## chalcopyrite magnesium silicon phosphide, under uniaxial strain of +2% in the [110] direction
DD-r2SCANH results
computed Eg^dir: 2.125 eV
experiment: unstrained MgSiP2 (chalcopyrite, I-42d): band gap 2.34 eV (UV-vis-NIR transmittance)